Simulation summary

- BiSb3SeTe5 (space group Cm), neutral Sb interstitial, 30-atom cell: PBE+D3(BJ) theoretical maximum gap around the Fermi energy 0.218 eV, theoretical highest occupied to lowest unoccupied eigenvalue gap 0.000 eV
- aluminum niobate (space group I4̄m2, no. 119), neutral Al-on-Nb antisite defect, 30-atom cell: HSE03 theoretical maximum gap around the Fermi energy 1.901 eV, theoretical highest occupied to lowest unoccupied eigenvalue gap 1.787 eV, net spin magnetization integrated over the cell 2 μ_B, largest local magnetic moment (spin contribution) 0.687 μ_B
- Ruddlesden–Popper potassium tetrafluoronickelate(II), substitutional Cr impurity at the Ni site, 1 in 4: r2SCAN meta-GGA theoretical maximum gap around the Fermi energy 1.661 eV, theoretical highest occupied to lowest unoccupied eigenvalue gap 0.000 eV
- MgCd₂STe₂ (space group Imm2, no. 44), under +2% of biaxial strain in the (100) plane ({100} on the underlying tetragonal axes): DFT (PBEsol) theoretical maximum gap around the Fermi energy 0.550 eV, theoretical highest occupied to lowest unoccupied eigenvalue gap 0.550 eV
- sphalerite (zinc sulfide), substitutional Cu impurity at the Zn site, 25% Cu: PBE0 (remark: doubtful: the cells may be in different spin or electronic states, so their differences needn't come from the stated change) theoretical maximum gap around the Fermi energy 3.073 eV; vs measured: undoped ZnS (zinc-blende, F-43m): band gap 3.67 eV (298 K, direct, optical absorption)
- spinel zinc gallate: DFT (PBE) theoretical maximum gap around the Fermi energy 2.586 eV, theoretical highest occupied to lowest unoccupied eigenvalue gap 2.586 eV
- Sr₃P₄ (space group P1, no. 1): optB88-vdW theoretical maximum gap around the Fermi energy 1.018 eV, theoretical highest occupied to lowest unoccupied eigenvalue gap 1.018 eV
- scheelite-type sodium perrhenate, substitutional N impurity at the O site, 6.25% N: HSE06@PBE theoretical maximum gap around the Fermi energy 2.264 eV, theoretical highest occupied to lowest unoccupied eigenvalue gap 1.684 eV, net spin magnetization integrated over the cell 1 μ_B, largest local magnetic moment (spin contribution) 0.247 μ_B
- 6H-silicon carbide (space group P6₃mc, no. 186), substitutional vanadium impurity at the Si site (site 2 of 3), 1 in 24: DFT-LDA theoretical maximum gap around the Fermi energy 1.300 eV, theoretical highest occupied to lowest unoccupied eigenvalue gap 0.000 eV; vs measured: undoped SiC (6H, P63mc): band gap 3.0 eV (UV-Vis-NIR transmission)
- HfTiZr₂O₈ (space group I4̄2m, no. 121): HSE06 hybrid DFT theoretical maximum gap around the Fermi energy 5.051 eV, theoretical highest occupied to lowest unoccupied eigenvalue gap 5.051 eV
- ordered Mg₀.₂Zn₀.₈O (space group I4/mmm, no. 139), substitutional Sn impurity at the Zn site (site 2 of 2), 1 in 20: HSE06@PBE theoretical maximum gap around the Fermi energy 1.860 eV, theoretical highest occupied to lowest unoccupied eigenvalue gap 1.355 eV; vs measured: Mg0.2Zn0.8O (alloy, wurtzite, P63mc): optical gap 3.75 eV (film, 300 K, nominal composition, Mg fraction 0.1725 by EDX, Tauc plot of absorption)
- Mg4I3Br5, S substituting for I (site 2 of 3) in a sheet, 11.1% S: DFT-LDA theoretical maximum gap around the Fermi energy 3.537 eV, theoretical highest occupied to lowest unoccupied eigenvalue gap 0.444 eV